How well do first-principles methods describe BaGa2Ge2O8 (P21/c)?

### Static dielectric constant
| source | value | notes |
|---|---|---|
| measured | 7 | P21/a, ceramic, at ~13 GHz, 98% dense |
| r²SCAN0 | 6.79 | calculated |
| revPBE | 8.43 | calculated |
| r²SCAN+rVV10 | 7.1 | calculated |
| GGA-PBE | 8.07 | calculated |
| HSEsol | 7.1 | calculated |
| r²SCAN | 7.23 | calculated |
| GGA-PBEsol | 7.85 | calculated |
| r²SCAN+D3 | 7.13 | calculated |
| r²SCANh | 7.02 | calculated |
| PBE+D3 | 7.76 | calculated |
| DFT-LDA | 7.57 | calculated |
| PBE0 | 7.23 | calculated |
| revPBE+D3 | 7.75 | calculated |
| HSE | 7.27 | calculated |

### Volume
| source | value | notes |
|---|---|---|
| measured | 15.61 Å³/atom | diffraction |
| r²SCAN | 15.78 Å³/atom | calculated |
| r²SCAN+D3 | 15.57 Å³/atom | calculated |
| HSE | 15.9 Å³/atom | calculated |
| r²SCAN0 | 15.57 Å³/atom | calculated |
| DFT-LDA | 15.13 Å³/atom | calculated |
| GGA-PBE | 16.36 Å³/atom | calculated |
| GGA-PBEsol | 15.69 Å³/atom | calculated |
| BLYP | 16.88 Å³/atom | calculated |
| PBE0 | 15.88 Å³/atom | calculated |
| B3LYP | 16.34 Å³/atom | calculated |
| PBE+D3 | 15.94 Å³/atom | calculated |
| HSE06+D3 | 15.43 Å³/atom | calculated |
| r²SCAN+D4 | 15.58 Å³/atom | calculated |
| HSEsol | 15.45 Å³/atom | calculated |